alpha-quartz SiO2 (P3221), -1% biaxial strain in the (0001) plane by HSE06@PBE -> calculated direct band gap 8.012 eV [expt.: unstrained SiO2 (P42/mnm): optical gap = 8.75 eV (single crystal, 290 K, optical absorption threshold)]
MoO3-II (P21/m) by rVV10 -> calculated direct band gap 2.708 eV [expt.: MoO3 (orthorhombic alpha-MoO3, Pnma): smallest direct gap = 3.2 eV (nanostructure, diffuse reflectance spectroscopy)]
HfSnS4, free-standing 2D crystal by HSE -> calculated direct band gap 1.959 eV
Na2Au2TeSe (P4mm), at 0.5 GPa by PBEsol0 (remark: doubtful: the k-mesh, or the interpolation on it, may be too coarse) -> calculated direct band gap 0.683 eV
zinc-blende InP by GW (G₀W₀@PBEsol) -> calculated direct band gap 1.179 eV [expt.: band gap = 1.42 eV (zincblende, 0 K)]
BiSbTe3, sheet by LDA -> calculated direct band gap 1.006 eV
Ba2YTaS6 (Fm-3m), at 4 GPa by rSCAN -> calculated direct band gap 0.688 eV
ZrTi3O8 (P-4m2), +1.5% uniaxial strain along [110] by GW (G₀W₀@PBE) -> calculated direct band gap 3.774 eV
AlBN2 (P3m1), at 16 GPa by GW (G₀W₀@PBE) -> calculated direct band gap 7.153 eV
InGa3Se2S2 (P3m1), at 3 GPa by HSE06@PBE -> calculated direct band gap 1.839 eV
RbOH (Cmcm), -2% biaxial strain in the (001) plane by PBE0@PBE -> calculated direct band gap 5.524 eV
Li2O (Pn-3m) by LAK -> calculated direct band gap 3.627 eV